First-principles data

Calculations on hexagonal sodium diselenide (NaSe) (space group No. 194) with DFT (PBEsol) yield a formation energy from the elements of -0.80 eV per atom. When it is measured, the formation enthalpy is -193.9 kJ/mol (reaction calorimetry in liquid ammonia).

With DFT (r2SCAN), we obtain for the neutral Ta_{Ti} defect (8-fold site) in tetragonal Ti3TaRu4 (space group No. 123) (cell size N_atoms = 32) a DOS within ~0.4 eV of EF of 0.668 states/eV per atom.

With PBEsol+DMFT, we obtain for tetragonal ScRh2Sn (space group No. 123) a maximum dynamically screened moment of a d shell in the paramagnetic state of 0.059 μ_B and a maximum short-time (τ = 0) d-shell moment of 1.163 μ_B.

With optB86b-vdW, we obtain for Bi substituting for Si in La3CuSiS7 (space group P63) (1 in 4) (remark: doubtful: it includes the strain energy of another functional's geometry) a substitution energy E_sub of 3.18 eV.

With r²SCAN+SOC, we obtain for rhombohedral Ti2Ru3Sb2 (space group No. 160) a directionally averaged hole effective mass (harmonic mean) of 0.464 m₀.

Calculations on trigonal Sr3Pd4Bi2Sb2 (space group No. 164) with hybrid DFT (HSE06) yield a DOS within ~0.4 eV of EF of 0.267 states/eV per atom.

Calculations on monoclinic WTaMoRu5 (space group No. 8) with HISS yield a DOS within ~0.4 eV of EF of 0.503 states/eV per atom and a WMo2Ru5–WTa2Ru5 mixing energy (Fmm2 endmembers as reference) of -2.946 meV/atom.

With hybrid DFT (HSE06), we obtain for the Cd_{Na} defect in trigonal Na2RuF6 (space group No. 162) (1 in every 6 substituted) a DOS within ~0.4 eV of EF of 0.155 states/eV per atom, a near-EF spin polarization of -100 %, a total spin magnetic moment of the cell of 5 μ_B and a largest single-site spin moment (m_max) of 1.160 μ_B.